Computed values

Crystal; Symmetry; System; Method; Remark; Theoretical band gap Eg [eV]; expt.
Pt4Pd4Bi (110) surface; I4/mmm, #139; 12.0 Å thick layer; HSE06 hybrid DFT; -; 0.00; -
HfZrC (11-20) surface; P3m1, #156; 8.2 Å thick layer; HISS; -; 0.00; -
U2Ru2Sn; P4/mbm; (100) surface, 11.2 Å film; HSE06 hybrid DFT; -; 0.00; -
Na6OTe2; P-3m1; (10-10) surface, 17.6 Å film; HSE12s; -; 1.97; -
BaSbAsO6 (11-20) surface; P312, #149; 10.3 Å thick layer; HSE06 hybrid DFT; -; 4.41; -
V3B2 (101) surface; P4/mbm, #127; 9.2 Å thick layer; HSE06 hybrid DFT; -; 0.00; bulk V3B2 (P4/mbm): band gap = 0 eV (metallic, no gap)
Ti5FeN6; C2/m; (010) surface, 13.4 Å film; HSE06 hybrid DFT; not the ground state; 0.00; -
ordered In0.75Ga0.25As; Pm-3m, #221; -; DFT (PBEsol); -; 0.00; In0.75Ga0.25As (alloy, F-43m): band gap = 0.57 eV (12 K, band-to-band photoluminescence peak)
BaAg2GeS4; I222, #23; -; mTASK; -; 1.94; BaAg2GeS4 (I-42m): band gap = 2.02 eV (powder, UV-Vis-NIR diffuse reflectance)
RbNa2AuO2 (001) surface; Pnnm, #58; 10.1 Å thick layer; HSE06 hybrid DFT; -; 2.07; -
Sc3PdGa2; -; thin (101)-oriented layer, thickness ≈ 9 Å, indexed as {310} in the underlying cubic cell, In substituted for the outermost Ga; HSE06 hybrid DFT; -; 0.00; -
ordered Hg0.6Zn0.4Se0.4Te0.6 (010) surface; Cm, #8; 4.3 Å thick layer; HSE06 hybrid DFT; -; 2.40; -
PtTe2; P6_3mc, #186; free-standing 2D crystal, 4-layer; HSE06+D3(BJ); -; 0.00; PtTe2 (1T monolayer, P-3m1): band gap = 0.51 eV (monolayer, film, scanning tunneling spectroscopy)
ilmenite-type NaMnCl3; -; -; DFT-LDA; -; 1.58; -
Zn2Ag3; C2/m; -; HSE12s; -; 0.00; -
Mg3Hf2TaN6 (100) surface; C2/m, #12; 6.6 Å thick layer; HSE06 hybrid DFT; -; 0.00; -
Hf2TiS5Se; Cm, #8; free-standing 2D crystal, 1-layer-thick film; HSE06+D3; -; 1.32; -
CaIr2Zn4; I4/mmm; (101) surface, 12.3 Å film; HSEsol; -; 0.00; -
Nb2WCN2; P-6m2; -; OFR2; -; 0.00; -
MgPtNiAl; F-43m; (110) surface, 17.0 Å film; HSE03; -; 0.00; -
Ga4NAs2Sb (100) surface; I-42m, #121; 13.8 Å thick layer; DFT-LDA; -; 0.00; -
Ti4FeNi (010) surface; Cmmm, #65; 14.3 Å thick layer; DFT-LDA; -; 0.00; -
Y6GaAs2 (10-10) surface; P-62m, #189; 13.6 Å thick layer; HSE06 hybrid DFT; -; 0.00; -
Ti3Nb3Ge2Si; P-62m, #189; -; HSE06 hybrid DFT; -; 0.00; -
ordered W0.8Mo0.2S1.4Se0.6; Cm, #8; -; HSE06+D3(BJ); -; 1.54; -
Ba2Zn (101) surface; I4/mcm, #140; 8.2 Å thick layer; DFT (PBEsol); -; 0.00; -
Ga5NPAs3 (010) surface; Cm, #8; 3.8 Å thick layer; HSE06 hybrid DFT; -; 2.77; -
RhAu8 (100) surface; I4/mmm, #139; 8.6 Å thick layer; r2SCAN meta-GGA; -; 0.00; -
ordered Mg0.25Cd0.75S; P-4m2, #115; -; r2SCAN50; -; 5.01; -
BaSr3In2Ga2O10; P1; -; B3LYP; -; 3.42; -
Fe4Co3; R-3m, #166; -; DFT (PBEsol); -; 0.00; -
PdPtIn2; P4/mmm; -; r2SCAN meta-GGA; -; 0.00; -